DFT results

When a neutral Br-on-P antisite in Hg2PBr (space group R3m) (28-atom cell, from the pure elements) is calculated with PET-OMat-S (machine-learned potential), the formation energy is -1.83 eV. When a neutral sulfur antisite on the zinc site (S_Zn) (site 5 of 5) in monoclinic ZnS (space group Cm) (30-atom cell, Zn-rich) is calculated with DFT-PBEsol, the formation energy is 5.43 eV. When a neutral oxygen vacancy (V_O) (site 2 of 2) in hexagonal SiO2 (space group P6322) (36-atom cell, O-rich) is calculated with SevenNet-0+D3(BJ) (machine-learned potential) (remark: doubtful: the cell's symmetry or starting geometry may have kept it from a lower structure), the formation energy is 5.46 eV. When a neutral Te vacancy (next to 3 Ge and 3 Sb) in a sheet of GeSb2SeTe3 (28-atom cell, from the pure elements) is calculated with WC (remark: doubtful: it includes the strain energy of another functional's geometry), the formation energy is 1.72 eV. When a neutral fluorine interstitial defect (F_i) in tetragonal ordered Cd0.5Zn0.5O (space group P-4m2) (32-atom cell, from the pure elements) is calculated with PBE+D3(BJ) (remark: doubtful: it includes the strain energy of another functional's geometry), the formation energy is -0.51 eV. When a neutral Li interstitial in Ga2AlAs3 (space group P3m1) (36-atom cell, from the pure elements) is calculated with PET-MAD-S 1.6 (machine-learned potential), the formation energy is -0.46 eV. We ran LAK on a neutral Ga-on-Al antisite (site 2 of 2) in GaAl2Sb3 (space group P3m1) (24-atom cell, from the pure elements) (remark: doubtful: it includes the strain energy of another functional's geometry) and found that its formation energy is -0.09 eV. We ran RPBE on a neutral oxygen vacancy (V_O) (next to 1 Hf and 1 Zr) in tetragonal ordered Hf0.75Zr0.25O2 (space group I-42m) (24-atom cell, from the pure elements) (remark: doubtful: it includes the strain energy of another functional's geometry) and found that its formation energy is 5.71 eV. When a neutral carbon vacancy (V_C) (site 2 of 3) in monoclinic HfTi5C3N3 (space group Pm) (24-atom cell, from the pure elements) is calculated with DFT-PBEsol (remark: doubtful: it includes the strain energy of another functional's geometry), the formation energy is 1.40 eV. When a neutral antimony antisite on the arsenic site (Sb_As) in monoclinic ordered AlAs0.25Sb0.75 (space group Cm) (32-atom cell, from the pure elements) is calculated with revTPSS (remark: doubtful: it includes the strain energy of another functional's geometry), the formation energy is 0.61 eV. When a neutral sodium vacancy (V_Na) in rhombohedral ordered K0.5Na0.5SbO3 (space group R3) (40-atom cell, from the pure elements) is calculated with LAK (remark: doubtful: it includes the strain energy of another functional's geometry), the formation energy is 5.39 eV. We ran DFT-PBEsol on a neutral oxygen vacancy (V_O) (site 1 of 6) in orthorhombic ordered Hf0.25Zr0.75O2 (space group Pmm2) (24-atom cell, from the pure elements) and found that its formation energy is 6.10 eV. When a neutral Te interstitial in LiGaTe2 (space group P-4m2) (32-atom cell, from the pure elements) is calculated with PBE+D3(BJ) (remark: doubtful: it includes the strain energy of another functional's geometry), the formation energy is 1.16 eV. We ran LAK on a neutral germanium antisite on the silicon site (Ge_Si) (site 2 of 2) in tetragonal ordered Ge0.5Si2.5N4 (space group I-4) (28-atom cell, from the pure elements) (remark: doubtful: it includes the strain energy of another functional's geometry) and found that its formation energy is 2.83 eV. When a neutral oxygen vacancy (V_O) (next to 2 Al, 1 Ga and 1 In) in monoclinic ordered In0.5GaAl0.5O3 (space group Cm) (30-atom cell, from the pure elements) is calculated with DFT-PBE (remark: doubtful: it includes the strain energy of another functional's geometry), the formation energy is 3.84 eV. When a neutral nickel vacancy (V_Ni) in awaruite (FeNi3) (32-atom cell, Ni-rich) is calculated with PET-OMat-S (machine-learned potential), the formation energy is 1.76 eV. We ran SevenNet-l3i5 (machine-learned potential) on a neutral lanthanum vacancy (V_La) (site 2 of 2) in monoclinic La3Al11 (space group C2/m) (28-atom cell, La-rich) and found that its formation energy is 3.06 eV. When a neutral hafnium antisite on the titanium site (Hf_Ti) in tetragonal Ti2HfCN2 (space group I4/mmm) (30-atom cell, from the pure elements) is calculated with DFT-PBE, the formation energy is -0.33 eV. When a neutral H interstitial in KTiO3 (space group Pmm2) (30-atom cell, from the pure elements) is calculated with SCAN (remark: doubtful: it includes the strain energy of another functional's geometry), the formation energy is -2.37 eV. When Pd (Fm-3m) is measured, the vacancy formation energy is 1.85 eV (by positron annihilation). When a neutral palladium vacancy (V_Pd) in fcc Pd (27-atom cell, from the pure elements) is calculated with DFT-PBE (remark: doubtful: it includes the strain energy of another functional's geometry), the formation energy is 0.99 eV. We ran DFT (LDA) on a neutral Te vacancy in AgAlTe2 (space group R-3m) (52-atom cell, from the pure elements) (remark: doubtful: it includes the strain energy of another functional's geometry) and found that its formation energy is 1.16 eV. When a neutral antimony vacancy (V_Sb) (site 4 of 4) in monoclinic B4AlNSb4 (space group Cm) (30-atom cell, from the pure elements) is calculated with DFT (LDA) (remark: doubtful: it includes the strain energy of another functional's geometry), the formation energy is 4.96 eV. We ran DFT-PBEsol on a neutral Ge-on-Si antisite in Ge3Si (space group R-3m) (32-atom cell, Si-rich) and found that its formation energy is -0.05 eV. When a neutral niobium vacancy (V_Nb) in hexagonal NbS2 (space group P63/mmc) (24-atom cell, S-rich) is calculated with SevenNet-0 (machine-learned potential) (remark: doubtful: it includes the strain energy of another functional's geometry), the formation energy is 2.02 eV. When a neutral As vacancy (site 6 of 6) in InAl5As6 (space group P1) (24-atom cell, from the pure elements) is calculated with PET-OMat-S (machine-learned potential), the formation energy is 3.53 eV. We ran PET-OMat-S (machine-learned potential) on a neutral Ti vacancy in rock-salt TiN (space group Fm-3m) (32-atom cell, Ti-rich) and found that its formation energy is 3.35 eV. We ran DFT-PBE on a neutral lithium interstitial defect (Li_i) in hexagonal ordered W0.5Mo0.5Se2 (space group P-6m2) (24-atom cell, from the pure elements) (remark: doubtful: it includes the strain energy of another functional's geometry) and found that its formation energy is -0.14 eV. We ran DFT (LDA) on a neutral germanium vacancy (V_Ge) (site 2 of 3) in trigonal ordered Ge0.375Si0.625 (space group P3m1) (32-atom cell, Si-rich) and found that its formation energy is 3.40 eV. When a neutral hydrogen interstitial defect (H_i) in hexagonal BaAgBi (space group P63/mmc) (24-atom cell, from the pure elements) is calculated with DFT-PBEsol, the formation energy is 0.37 eV. We ran vdW-DF-C09 on a neutral Zn vacancy in KZnP (space group P63/mmc) (under -1% of biaxial strain in the (0001) plane, 24-atom cell, from the pure elements) and found that its formation energy is 2.18 eV. We ran PET-MAD-S 1.6 (machine-learned potential) on a neutral nitrogen vacancy (V_N) in B1 ScN (32-atom cell, N-rich) and found that its formation energy is 4.47 eV. We ran MACE-MPA-0 (machine-learned potential) on neutral interstitial gallium (Ga_i) in trigonal Ga3PAs2 (space group P3m1) (24-atom cell, from the pure elements) and found that its formation energy is 2.34 eV.